A sheet of Sn2SeTe (+3% biaxial strain in its plane) was studied in GGA-PBEsol, where its strain energy equals 18.85 meV/atom and its avg. in-plane σ$_{2D}$ (tension > 0) equals 1.970 N/m.
TaTiGe2Si2 [F222] was studied in GGA-PBEsol, where its density of electronic states g(E) within roughly 0.2 eV on either side of the Fermi level equals 0.300 states/eV per atom.
tetragonal Al$_8$Ni$_4$Co$_3$Rh [P4/mmm] (uniaxial strain ε = -1.2% along [001]) was studied in GGA-PBEsol, where its density of electronic states g(E) within roughly 0.4 eV on either side of the Fermi level equals 0.507 states/eV per atom.
orthorhombic NiCoMn$_2$ [Pmmm] (under biaxial strain of +0.75% in the (100) plane) was studied in GGA-PBE, where its average volume per atom equals 11.4 Å3/atom.
Within PET-OMAD-S (machine-learned potential), orthorhombic SnGaCu$_6$ [Pmm2] (under biaxial strain of -1.6% in the (001) plane) is found to have an average volume per atom of 12.7 Å3/atom.
monoclinic ordered Si$_{2.5}$Ge$_{0.5}$N$_4$ [Cc] (applied [001]–[010] shear of +6.75%) was studied in PBE+D3(BJ), where its m$_e$* equals 0.58 m_e.
Within DFT-LDA, Li2IrReO6 [R3] (+2% biaxial strain in the (0001) plane) (remark: doubtful: the gap is so narrow that the bands may be crossed or inverted) is found to have a computed band gap of 0.12 eV.
rhombohedral ordered Sn$_{0.75}$Si$_{0.25}$O$_2$ [R$\bar{3}$] was studied in LAK (remark: doubtful: the k-points may have missed a band edge, or a crossing of bands), where its computed band gap equals 2.25 eV.
rhombohedral GaAsP$_2$Se$_6$ [R3] was studied in PBE0@PBE, where its computed E$_g$ (direct) equals 1.961 eV.
trigonal selenium (uniaxial strain ε = +1.5% along [11$\bar{2}$0]) was studied in rSCAN, where its computed E$_g$ (direct) equals 0.751 eV. Experimentally, unstrained Se (P3221) has a smallest direct gap of 1.95 eV (at an unstated temperature).
Within r2SCAN meta-GGA, hexagonal AlB$_5$N$_6$ [P$\bar{6}$m2] is found to have a computed band gap of 3.01 eV.
Within GGA-PBE, cubic PbAsO$_3$ [Fm$\bar{3}$m] (at 4 gigapascals) is found to have a computed band gap of 0.55 eV.
Within GGA-PBE, CsCl-type RuSi [Pm-3m] (at 6 GPa) (remark: without LO-TO splitting) is found to have a highest-frequency Γ mode without LO–TO splitting of 244 cm-1.
Within PET-OMAD-S+D3(BJ) (machine-learned potential), tetragonal GaYP$_2$ [P$\bar{4}$m2] is found to have a wavenumber of the lowest-lying optical phonon at the Brillouin zone centre (negative if imaginary) of 50.07 cm-1.
h-boron nitride [P6$_3$/mmc] (applied [11$\bar{2}$0]–[1$\bar{1}$00] shear of +2.25%) was studied in HSE06@PBE, where its computed E$_g$ (direct) equals 4.831 eV. Measurements on BN (hexagonal (h-BN), P63/mmc) find a smallest direct gap of 6.45 eV (film, doped, 300 K, photocurrent excitation spectroscopy).
Within GGA-PBEsol, B2 cobalt aluminide is found to have an average volume per atom of 11.3 Å3/atom.
Within SCAN, 2H-gallium(III) phosphide is found to have an average volume per atom of 20.2 Å3/atom. Experimentally, GaP (F-43m) has a volume of 20.24 Å³/atom (diffraction).
Within HSE06@PBE, periclase (magnesia) ((001) in-plane biaxial strain of +3%, no out-of-plane cell relaxation) is found to have a computed band gap of 5.87 eV. Measurements on unstrained MgO (Fm-3m) find a band gap of 7.83 eV.
Within PET-OMat-S (machine-learned potential), trigonal Zn$_3$S$_2$Te [P3m1] (remark: without LO-TO splitting) is found to have a highest-frequency Γ mode without LO–TO splitting of 312 cm-1.
Within PBE+D3(BJ), rhombohedral WSTe [R3m] (under biaxial strain of +0.5% in the (0001) plane) (remark: without LO-TO splitting) is found to have a highest-frequency Γ mode without LO–TO splitting of 390 cm-1.
tetragonal Sn$_2$Cs$_2$Cl$_3$Br$_3$ [P$\bar{4}$m2] was studied in DFT-LDA, where its ΔE$_f$ equals -1.53 eV/atom.
Within GGA-PBE, tetragonal TaBiBa$_2$O$_6$ [P4/mmm] (at 4 gigapascals) is found to have a density of electronic states g(E) within roughly 0.2 eV on either side of the Fermi level of 0.102 states/eV per atom.
orthorhombic VW$_2$N$_3$ [Pmn2$_1$] was studied in GGA-PBE, where its average volume per atom equals 9.8 Å3/atom.
orthorhombic HfZrPb$_2$O$_6$ [Pmm2] (under biaxial strain of -2% in the (001) plane) was studied in r2SCAN meta-GGA, where its m$_e$* equals 0.33 m_e.